Formula  Symmetry  Case  experiment  Method  Result
Al1 B1 Li2 Se4  I-4  -  -  DFT-r2SCAN  calculated smallest direct gap 3.055 eV
C7H3F2N  P21/m  at 3 GPa  -  PBEsol0  calculated smallest direct gap 4.986 eV
N  P63/mmc  at 0.5 GPa  N2 (Pa-3): optical gap = 8.5 eV (film, 6 K, VUV absorption)  HSE06+D3  calculated smallest direct gap 9.131 eV; median energy of the optical transitions 13.92 eV
F3 Lu1  Pm-3m  -  -  AM05  calculated smallest direct gap 6.435 eV
Cs3Rb3Bi2  P3m1  -1.6% biaxial strain in the (0001) plane  -  DFT-r2SCAN  calculated smallest direct gap 0.393 eV
Bi1 Cl6 In1 Na2  R3  -  -  DFT-HSE06  calculated smallest direct gap 3.935 eV; hole mass (harmonic mean over directions) 1.139 m_e
Rb2 Se4 Sn2 Sr1  C2/m  -  -  DFT-HSE06  calculated smallest direct gap 1.264 eV
C20H16Cl4Cu4As4  P-1  -  -  HSE06+D3(BJ)  calculated smallest direct gap 2.303 eV; hole mass (harmonic mean over directions) 3.221 m_e; shear modulus (Hill average) 4.46 GPa; Young's modulus (Hill average) 11.93 GPa; Poisson's ratio (Hill average) 0.337
Bi3 Nb1 O7  C2221  +0.8% biaxial strain in the (010) plane  -  GW (G0W0@r2SCAN)  calculated smallest direct gap 3.045 eV
In5AlAs2P4  P1  +1% biaxial strain in the (010) plane  -  TPSSh  calculated smallest direct gap 1.308 eV
As1 B3 P2  Pmm2  at 8 GPa  -  evGW@r2SCAN  calculated smallest direct gap 1.966 eV
Bi1 O6 Sr2 Ta1  Fm-3m  on the lattice of Ba2BiTaO6  -  DFT-HSE06  calculated smallest direct gap 3.431 eV; hole mass (harmonic mean over directions) 0.346 m_e